## HfZrS4 (space group P1, #1)
rev-vdW-DF2 results
remark: doubtful: it relaxed to a cell whose proportions differ from the given one's by over 8%
volume: 22.2 Å³ per atom

## Cu2ZnO4 (space group I4_1/a, #88), (110) plane strained biaxially by -0.5%
PET-OMAD-S (machine-learned potential) results
volume: 10.1 Å³ per atom

## In2Sb2PAs3 (space group Pmm2)
SevenNet-l3i5 (machine-learned potential) results
volume: 24.8 Å³ per atom

## PbCl2-type CaF2, -3% uniaxial strain parallel to [010]
PET-OMat-S (machine-learned potential) results
volume: 12.7 Å³ per atom
experiment: unstrained CaF2 (Fm-3m): volume = 13.59 Å³/atom (298 K, diffraction)

## In4GaAlSb6 (space group Cm, #8)
PET-MAD-S 1.6 (machine-learned potential) results
volume: 33.0 Å³ per atom

## Li2Cl3 (space group R-3c, #167)
LDA results
volume: 17.3 Å³ per atom

## YScO3 (space group P2/m, #10)
PBE results
volume: 12.6 Å³ per atom

## Sc2AlN3 (space group C2/m, #12), C2/m ordering, 39% unlike pairs
PET-OMAD-S+D3(BJ) (machine-learned potential) results
volume: 10.0 Å³ per atom

## body-centered cubic W, (001) plane strained biaxially by -2%
GFN1-xTB (tight binding) results
volume: 16.8 Å³ per atom
experiment: unstrained W (Im-3m): volume = 15.85 Å³/atom (298 K, diffraction)

## YSc2Ga2N5 (space group Immm, #71)
PBEsol results
volume: 11.3 Å³ per atom

## WGeSi (space group I4mm, #107), (001) plane strained biaxially by +1.5%
PET-OMAD-S (machine-learned potential) results
volume: 14.5 Å³ per atom

## SrPbNb2O6 (space group P4/mmm)
PBE results
volume: 13.5 Å³ per atom